We ran PBE+D3(BJ) on wurtzite BeO [P63mc] and found that its ΔH$_{f}$ is -2.79 eV/atom. In experiments on it, the formation enthalpy is -610 kJ/mol (298 K).
We ran PBEsol on YTlSe$_{2}$ [No. 140] and found that its ΔH$_{f}$ is -1.13 eV/atom.
When Hf2VN3 [P-3m1] is calculated with LDA (remark: doubtful), the ΔH$_{f}$ is -1.95 eV/atom.
We ran vdW-DF-cx on W$_{2}$NbTa [No. 123] and found that its ΔH$_{f}$ is -0.08 eV/atom.
We ran PET-OMat-S (machine-learned potential) on half-Heusler PtScSb and found that its ΔH$_{f}$ is -1.15 eV/atom.
We ran SCAN on TiSiC2 [R3m] (remark: doubtful: it includes the strain energy of another functional's geometry) and found that its ΔH$_{f}$ is -0.19 eV/atom.
When HfTaCN [No. 123] is calculated with PBEsol, the ΔH$_{f}$ is -1.23 eV/atom.
When Li$_{2}$NaSb [No. 225] is calculated with SevenNet-l3i5 (machine-learned potential), the ΔH$_{f}$ is -0.58 eV/atom.
When CuAl2-type In$_{2}$Cu is calculated with MACE-MPA-0 (machine-learned potential), the ΔH$_{f}$ is 0.00 eV/atom.
We ran TPSS on FeNbSb half-Heusler and found that its ΔH$_{f}$ is -0.32 eV/atom.
When Al$_{2}$MoHf$_{3}$N$_{2}$ [No. 156] is calculated with PBEsol, the ΔH$_{f}$ is -0.94 eV/atom.
We ran PET-OMAD-S (machine-learned potential) on Ba7Sr [Fm-3m] and found that its ΔH$_{f}$ is 0.00 eV/atom.
When hexagonal La$_{2}$O$_{2}$S is calculated with vdW-DF-cx, the ΔH$_{f}$ is -3.40 eV/atom. Measurements on it find a formation enthalpy of -1724 kJ/mol (powder, average of compiled experimental values).
When CuPtRuNb [No. 99] is calculated with PBE (remark: doubtful: it includes the strain energy of another functional's geometry), the ΔH$_{f}$ is -0.29 eV/atom.
When Pd$_{2}$SrP$_{2}$ [No. 139] is calculated with PBEsol, the ΔH$_{f}$ is -0.89 eV/atom.
When AlCu$_{2}$Ti [No. 225] is calculated with PBEsol, the ΔH$_{f}$ is -0.32 eV/atom.
When β-BiKS$_{2}$ is calculated with r2SCAN+rVV10 (remark: doubtful: it includes the strain energy of another functional's geometry), the ΔH$_{f}$ is -1.00 eV/atom.
We ran LDA on NaP$_{3}$ [No. 166] and found that its ΔH$_{f}$ is 0.35 eV/atom.
We ran PBE on Na$_{4}$H$_{3}$I [No. 221] and found that its ΔH$_{f}$ is -0.28 eV/atom.
When BiLi$_{6}$Sb [No. 123] (1/1 superlattice) is calculated with r2SCAN, the ΔH$_{f}$ is -0.70 eV/atom.
We ran MACE-MPA-0 (machine-learned potential) on alpha-PbO2-type TiO$_{2}$ and found that its ΔH$_{f}$ is -3.17 eV/atom. As measured, TiO2 (rutile, P42/mnm) has a formation enthalpy of -3.2613 eV/atom (298.15 K).
When PdAgSn2 [P-3m1] is calculated with PBEsol, the ΔH$_{f}$ is -0.29 eV/atom.
When 3R-CaGe2 [R-3m] is calculated with PBEsol, the ΔH$_{f}$ is -0.52 eV/atom.
When Hf$_{3}$ZrN$_{4}$ [No. 221] is calculated with PET-OMAD-S (machine-learned potential), the ΔH$_{f}$ is -1.95 eV/atom.